First-principles data

- In2Ni2Te (P-6m2): r2SCAN meta-GGA lowest Γ-point phonon frequency excluding acoustic modes (imaginary reported as negative) 45.69 cm-1
- Cd3Ga3Te2SeI3 (P31m): rVV10 cell volume per atom 33 Å3/atom
- wurtzite zinc telluride, -2.4% biaxial strain in the (10-10) plane: r2SCAN meta-GGA cell volume per atom 28 Å3/atom [measured: unstrained ZnTe (P63mc): volume = 27.59 Å³/atom (diffraction)]
- Fe3Co2Ni (P2/m): SCAN+rVV10 net magnetization 2.2 μ_B/atom
- dimagnesium silicate (Mg2SiO4) (Fd-3m), +3% uniaxial strain along [111]: PBEsol+D3(BJ) cell volume per atom 9 Å3/atom [measured: unstrained Mg2SiO4 (Fd-3m): volume = 9.36 Å³/atom (diffraction)]
- CaLiSn (I4/mmm): DFT (PBEsol) cell volume per atom 25 Å3/atom
- Ta2Nb2CN (P-3m1), on the lattice of Ta2Mo2CN: DFT (PBEsol) ρ_0 × λ (∥ c) 10.88 10⁻¹⁶ Ω m²
- CsTl2BiF6 (R3): HSE06 hybrid DFT calculated density 6.048 g/cm3, mean nearest-neighbour distance 2.423 Å, cell parameter a 6.984 Å, mean bond length between the Tl site and its 6 nearest neighbours 2.833 Å
- In2Al2N3As (Pmm2): PET-OMat-S (machine-learned potential) formation energy -0.4 eV atom⁻¹
- dinickel boride (Ni2B) (I4/mcm), -1% biaxial strain in the (001) plane: HSE03 (remark: without LO-TO splitting) top zone-centre optical mode 475 cm-1
- ZnCu3O4 (Pm-3m): r²SCAN+D3(BJ) (remark: doubtful: the cell and its end members may not have kept one structure) energy of mixing ΔE_mix (reference states: ZnO and CuO, both in space group Fm-3m) 0.147 meV/atom
- NiCu (Pm-3m), on the lattice of PdCu: DFT-LDA near-Fermi-level density of states (DOS, window half-width ≈ 0.2 eV) 1.895 states/eV per atom, mean Fermi velocity ⟨v_F⟩ 1.641 10⁵ m/s, spin polarization P close to the Fermi level -40.65 %, maximum atom-resolved spin moment 0.175 μB